First-principles data

Boltzmann equation in r²SCAN gives tetragonal Sc2MoO6 in P42/mnm a ratio of coherence conductivity κc to total lattice thermal conductivity κL at room temperature (BTE with the r2SCAN functional) of 11.44 %, a κL anisotropy (max/min) at room temperature from the r²SCAN phonon BTE of 1.04, a minimum principal component of κph(300 K) from the BTE at the r²SCAN level of 7.03 W/(m·K), a r2SCAN BTE mode-averaged phonon linewidth normalized by frequency at room temperature of 3.85 % and a lattice thermal conductivity (κxx + κyy + κzz)/3 at room temperature (r2SCAN, BTE) of 7.13 W/(m·K). HSE06 hybrid DFT predicts that Mg2CdZnS4 in I-42m (temperature: 300) has a κL along c at room temperature (HSE06, phonon BTE) of 8.62 W/(m·K). HSEsol, of the electrons alone, at long wavelengths gives tetragonal AgIn2AsS2 in I-4m2 a birefringence of 0.104 and a refr. index of 2.780. r2SCAN meta-GGA gives the (107) surface of Ti4Rh3 in I4/mmm a surface energy of 1.90 J/m2. r2SCAN meta-GGA predicts that MnFeGa2 in I4/mmm has a largest site-resolved magnetic moment of 3.43 μB, a μ0M of 0.00 T, a magnitude of the spin polarization at the Fermi level of 0.00 % and a ferromagnetic stabilization energy relative to the lowest competing magnetic order of -38 meV per magnetic atom. In the lab, Rh2O3 (R-3c) shows a density of 8.2 g/cm³ (rhombohedral). DFT (PBEsol) gives corundum-type rhodium(III) oxide a volumetric mass density of 8.09 g/cc and an energy relative to competing phases of 63 meV per atom. AMSET without the carriers' screening of phonons (r²SCAN's bands fitted to HSE06's, with spin-orbit coupling) gives cubic ZnSc2S4 in Fd-3m a μh (AMSET, 600 K) of 9 cm² V⁻¹ s⁻¹, a maximum p-type power factor at 600 K from AMSET of 10.9 μW/(cm K²), an AMSET thermopower at 600 K for 10¹⁹ cm⁻³ hole doping of 424 μV/K, a peak p-type ZT at 600 K with an assumed lattice thermal conductivity of 0.42, an AMSET hole mobility along the second-best axis at 600 K of 9 cm² V⁻¹ s⁻¹ and a 1/τ_POP (holes, pure crystal, 600 K) of 206.4 per ps. r2SCAN meta-GGA predicts that Mg4ZnSe5 in Cmc21 has a net magnetic moment μ of 0.00 μ_B/atom. r2SCAN meta-GGA predicts that the (12-32) surface of Ca3UO6 in R-3 has a surface energy of 1.14 J/m2. r2SCAN meta-GGA gives a CsCl-type iron monosilicide(221) slab (treated as non-magnetic) a work function Φ of 4.68 eV. r²SCAN+rVV10 gives Cd4TeSe3 in P-43m an enthalpy of formation of -0.66 eV per atom. r²SCAN+rVV10 gives Mo3Te3Se in R-3 a shear modulus G of 15.8 GPa and a Young's modulus of 41.8 GPa. HSE06 hybrid DFT gives triclinic LiNb2O5 in P-1 (treated as non-magnetic) a calculated smallest direct gap of 0.58 eV and a volumetric mass density of 5.06 g/cc. r²SCAN+rVV10 gives tetragonal BaZnAsH in P4/nmm a net magnetic moment μ of 0.00 μ_B/atom. a calculation of effective masses (r²SCAN on HSE06's structure, without spin-orbit coupling) gives tetragonal MgGa2SnN4 in I-42m a DOS effective mass of electrons mde of 0.17 m_e, a hole DOS mass of 2.92 m_e, an avg. mh* of 1.15 m_e, a minimum energy separation to the next conduction band for states near the CBM of 1.90 eV, an electron effective mass in the lightest direction of 0.17 m_e and a largest principal value of the conduction-band effective mass tensor of 0.17 m_e. As measured, FeTe2 (Pnnm) has a band gap of 0.92 eV (marcasite, polycrystal, thermal gap, from data above 600 K). HSE06 hybrid DFT gives marcasite iron ditelluride a calculated electronic band gap of 1.09 eV. r2SCAN meta-GGA gives tetragonal ordered Mg0.2Zn0.8Te in I-4 a volumetric mass density of 5.19 g/cc, an energy relative to competing phases of 10 meV per atom and an atomisation energy per atom of 2.55 eV per atom. r2SCAN meta-GGA gives tetragonal CaTbPt6 in P4/mmm a shear modulus G of 68 GPa and a Young's modulus of 181 GPa. r²SCAN, static, by perturbation theory gives BiIrSe in P213 a maximum static SHG coefficient for parallel polarizations of 102.28 pm/V and a powder average of the second-order non-linear coefficient d at zero frequency of 74.86 pm/V. r2SCAN meta-GGA predicts that monoclinic Ag3ZnIn in P21/m has a mean atomic volume of 17.6 Å³ per atom. r2SCAN meta-GGA predicts that orthorhombic Tl2TiO3 in Pnma has a r2SCAN-BTE κl ∥ a at room temperature of 0.82 W/(m·K), a component of the lattice thermal conductivity tensor along b at room temperature (DFT-r2SCAN, BTE) of 1.49 W/(m·K), a c-axis lattice thermal conductivity at room temperature from the Boltzmann transport equation with r2SCAN of 0.82 W/(m·K), a phonon MFP at 50% of cumulative κL at room temperature from the Boltzmann transport equation with r2SCAN of 5.0 nm, an isotropic average of the lattice thermal conductivity tensor at room temperature without isotopic disorder (phonon Boltzmann equation, r2SCAN meta-GGA) of 1.05 W/(m·K) and a four-phonon scattering rate of heat-carrying phonons normalized to their total rate at room temperature (Boltzmann equation, r2SCAN functional) of 18.0 %. HSE06 hybrid DFT predicts that monoclinic ordered AgIn0.5Ga0.5O2 in P2/m has a calculated smallest direct gap of 1.78 eV. As measured, In4Se3 (Pnnm) has a thermal conductivity of 0.84 W/(m K) (polycrystal, 323 K, less the electrons' part, laser flash). Boltzmann equation in PBEsol predicts that In4Se3 in Pnnm (temperature: 300) has a PBEsol-BTE ⟨κ_lat⟩ at room temperature of 0.64 W/(m·K), a lattice thermal conductivity along the least conductive direction at room temperature (BTE, PBEsol) of 0.46 W/(m·K), a ratio of κph in the most conductive direction to that in the least conductive (300 K, Boltzmann equation, PBEsol) of 2.06, a mean relative phonon linewidth at room temperature (BTE, PBEsol) of 4.40 % and a relative contribution of phonon coherences to the lattice thermal conductivity at room temperature (BTE, PBEsol) of 20.00 %. HSE06, without spin-orbit coupling gives hexagonal Na6ZnO4 in P63mc a calculated energy gap of the photodiode's absorbing layer of 3.15 eV.